Computed values

[r2SCAN] MgV2O6 (C2/m), +0.8% biaxial strain in the (001) plane (remark: doubtful: this method may have relaxed the cell to another structure than the given one): average volume per atom = 13.1 Å³ per atom [measured: unstrained MgV2O6 (C2/m): volume 11.28 Å³/atom (diffraction)]
[PBEsol] ScTe (P-6m2): single-crystal elastic constant C13 = 48.18 GPa, single-crystal elastic constant C33 = 166.6 GPa, single-crystal elastic constant C44 = 63.90 GPa, Hill-averaged Poisson ratio = 0.231, polycrystalline longitudinal elastic wave velocity vl = 4.760 km/s, polycrystalline transverse sound velocity = 2.814 km/s
[r2SCAN] Zr2TiCu (P4/mmm): lattice parameter a = 3.098 Å, unit-cell parameter c = 7.806 Å, density = 6.515 g/cm3, average nearest-neighbor distance = 2.893 Å
[r2SCAN] Ag2ZnSnTe4 (I-4): calculated Eg^dir = 0.423 eV
[PET-MAD-S 1.6 (machine-learned potential)] Hf3ZrCN3 (Immm): GH = 150.7 GPa, Hill Young's modulus EH = 370.9 GPa, Hill-averaged Poisson ratio = 0.231, polycrystalline longitudinal elastic wave velocity vl = 6.048 km/s, polycrystalline transverse sound velocity = 3.577 km/s, Debye characteristic temperature from elastic data = 515.3 K
[MACE-MPA-0 (machine-learned potential)] Ta4NbTiC3 (P3m1): bulk modulus = 249 GPa
[r2SCAN] SrLaAgSe3 (Cmcm): average volume per atom = 27.8 Å³ per atom
[LDA] CuGaSeS (Cc): polycrystalline longitudinal elastic wave velocity vl = 5.097 km/s, polycrystalline transverse sound velocity = 2.627 km/s, Debye characteristic temperature from elastic data = 325.9 K
[LDA+U] KGdPo2 (P6_3/mmc): average electron effective mass = 0.42 m_0
[vdW-DF3-opt1] Zr3Hf2NbN6 (P3m1): calculated Eg = 0.00 eV
[DD-RSH-CAM] ZnMoO4 (P2/c), -1.5% biaxial strain in the (100) plane: calculated Eg = 4.72 eV [measured: unstrained ZnMoO4 (P2/c): band gap 3.17 eV (powder, diffuse reflectance)]
[PBEsol] Al2AsSb (P3m1), -1.2% biaxial strain in the (10-10) plane: calculated Eg = 0.22 eV
[r2SCAN] HfSn2C3 (P3m1): calculated Eg = 1.49 eV
[PBEsol] Ca3IrC4 (C2/m): bulk modulus = 77 GPa
[PBEsol] K4GaB3C4 (Imm2): average volume per atom = 12.9 Å³ per atom
[r2SCAN] MnPbAl2 (I4/mmm), on the lattice of MnGaAl2: average nearest-neighbor distance = 2.683 Å, ⟨d⟩ from the Pb site to its 12 NNs = 2.728 Å